Computed values

Formula, Method, "Theoretical smallest direct band-gap energy Eg,dir [eV]", experimental value
trigonal yttrium oxyfluoride, PBE, 4.98, band gap = 7.2 eV (powder)